Ru2P (Pnma): theory against experiment

Volume. Experiment gives 13.09 Å³/atom (diffraction). Calculations give 13.35 Å³/atom with PBE, 13.14 Å³/atom with r2SCAN, 13.49 Å³/atom with SevenNet-l3i5 (machine-learned potential), 12.85 Å³/atom with PET-OMAD-S (machine-learned potential) and 12.9 Å³/atom with PBEsol.

Density. Experiment gives 9.855 g/cm³ (x-ray). Calculations give 9.999 g/cm³ with PBEsol, 9.67 g/cm³ with PBE and 9.82 g/cm³ with r2SCAN.